{"formula": "Co2Ni2SiGe", "sg": "No. 156", "case": "at 2.5 GPa", "xc": "GGA-PBEsol", "average DOS within approximately ±0.2 eV of the Fermi level [states/eV per atom]": 0.753, "near-E_F spin polarization [%]": -5.14, "largest atomic spin magnetic moment [Bohr magnetons]": 0.073}
{"formula": "wurtzite InSb", "xc": "GGA-PBEsol", "a-axis length [angstrom]": 4.593, "unit-cell edge length c [angstrom]": 7.556, "mass density [g cm⁻³]": 5.691, "mean nearest-neighbour distance [angstrom]": 2.817, "experiment": "InSb (P63mc): a = 4.571, c = 7.522 Å (nanostructure, X-ray diffraction); InSb (cubic -43m, F-43m): density 5770 kg/m³"}
{"formula": "MoS2", "case": "two-dimensional (2D) nanosheet", "xc": "GGA-PBE", "ionization potential [eV]": 5.95}
{"formula": "LiScCu2O4", "sg": "No. 123", "xc": "GGA-PBE", "mass density [g cm⁻³]": 4.789, "mean nearest-neighbour distance [angstrom]": 2.027, "a-axis length [angstrom]": 3.770, "unit-cell edge length c [angstrom]": 5.926, "mean distance d_avg of the 4 nearest atoms from the Cu site [angstrom]": 1.903}
{"formula": "HfO2", "sg": "No. 12", "xc": "GGA-PBEsol", "remark": "doubtful: it includes the strain energy of another functional's geometry", "ΔH_f [eV atom⁻¹]": -3.46, "experiment": "HfO2 (monoclinic, P21/c): formation enthalpy -1144.7 kJ/mol, or -3.9547 eV/atom (298 K)"}
{"formula": "PtAg3", "sg": "Pm-3m", "xc": "rev-vdW-DF2", "bulk modulus K [GPa]": 131}
{"formula": "scheelite-type AgTcO4", "case": "+3% uniaxial strain along [001]", "xc": "optB88-vdW", "remark": "doubtful", "reciprocal of the direction-averaged inverse hole effective mass [m_0]": 2.221}
{"formula": "Si4C3Ge", "sg": "Cm", "xc": "GGA-PBE", "a-axis length [angstrom]": 10.84, "lattice constant b [angstrom]": 2.789, "unit-cell edge length c [angstrom]": 6.762, "mass density [g cm⁻³]": 3.643, "mean nearest-neighbour distance [angstrom]": 1.876, "β (conventional cell) [°]": 99.79}
{"formula": "alpha-MoSi2", "sg": "No. 139", "case": "at 3 GPa", "xc": "LAK", "volume per atom [A^3/atom]": 13.4, "experiment": "MoSi2 (I4/mmm) at ambient pressure: volume 13.42 Å³/atom (diffraction)"}
{"formula": "Hf3Ni2Si3", "sg": "No. 63", "case": "-1% biaxial strain in the (001) plane", "xc": "GGA-PBEsol", "distance from Ni to its farthest first-shell neighbor [angstrom]": 2.363, "ε_⊥ (normal to the (001) plane) [%]": 0.693}
{"formula": "AlN", "sg": "No. 187", "case": "at 3 GPa", "xc": "HSE06", "calculated lowest direct band-gap energy E_dir [eV]": 2.774, "experiment": "AlN (F-43m): smallest direct gap 5.93 eV (film, spectroscopic ellipsometry)"}
{"formula": "InGaBi2", "sg": "No. 160", "case": "-0.8% biaxial strain in the (0001) plane", "xc": "LDA", "average DOS within approximately ±0.2 eV of the Fermi level [states/eV per atom]": 0.119, "E_strain [meV per atom]": 1.082, "mean biaxial stress (tension positive) [GPa]": -0.644}
{"formula": "CsLiTaNbO6", "sg": "No. 160", "xc": "MACE-MPA-0+D3(BJ) (machine-learned potential)", "softest optical mode frequency at q = 0 (negative if unstable) [cm⁻¹]": 72.39}
{"formula": "MgCu4O5", "sg": "No. 186", "xc": "SevenNet-l3i5 (machine-learned potential)", "remark": "doubtful: it relaxed to a cell whose proportions differ from the given one's by over 8%", "volume per atom [A^3/atom]": 11.7}
{"formula": "Zr4CN3", "sg": "No. 221", "xc": "GGA-PBE", "volume per atom [A^3/atom]": 12.4}
{"formula": "BaSc2SnO6", "sg": "R32", "xc": "GGA-PBE", "ΔH_f [eV atom⁻¹]": -2.64}
{"formula": "MgZn2O3", "sg": "No. 12", "case": "-0.8% uniaxial strain along [100]", "xc": "GGA-PBEsol", "distance from Mg to its farthest first-shell neighbor [angstrom]": 2.117, "average transverse strain [%]": 0.234}
{"formula": "Ti3VSi4", "sg": "No. 6", "case": "at 15 GPa", "xc": "GGA-PBE", "volume per atom [A^3/atom]": 13.4}
{"formula": "Pd3Nb2Se8", "sg": "No. 55", "xc": "GGA-PBEsol", "remark": "doubtful", "reciprocal of the direction-averaged inverse hole effective mass [m_0]": 0.827}
{"formula": "YPd3N2I2", "sg": "No. 9", "case": "-3% biaxial strain in the (001) plane", "xc": "GGA-PBE", "average DOS within approximately ±0.4 eV of the Fermi level [states/eV per atom]": 0.425, "E_strain [meV per atom]": 8.342, "mean biaxial stress (tension positive) [GPa]": -1.975}
{"formula": "Cs4RhCuC4", "sg": "No. 164", "case": "+1.5% biaxial strain in the (11-20) plane", "xc": "PET-OMat-S (machine-learned potential)", "E_strain [meV per atom]": 4.214, "mean biaxial stress (tension positive) [GPa]": 1.490}
{"formula": "GeSi2", "sg": "No. 164", "case": "-1% biaxial strain in the (0001) plane", "xc": "SevenNet-0 (machine-learned potential)", "softest optical mode frequency at q = 0 (negative if unstable) [cm⁻¹]": 81.90}
{"formula": "Rb2CdSe2O6", "sg": "R-3m", "xc": "r²SCAN", "calculated lowest direct band-gap energy E_dir [eV]": 4.696, "experiment": "band gap 4.75 eV (powder, UV-vis diffuse reflectance)"}
{"formula": "AuGaTe2", "sg": "No. 156", "case": "-1% biaxial strain in the (0001) plane", "xc": "LDA", "a-axis length [angstrom]": 4.348, "unit-cell edge length c [angstrom]": 7.117, "mass density [g cm⁻³]": 7.437, "mean nearest-neighbour distance [angstrom]": 2.628, "shortest bond length from Te to its first coordination sphere [angstrom]": 2.583, "distance from Te to its farthest first-shell neighbor [angstrom]": 2.727}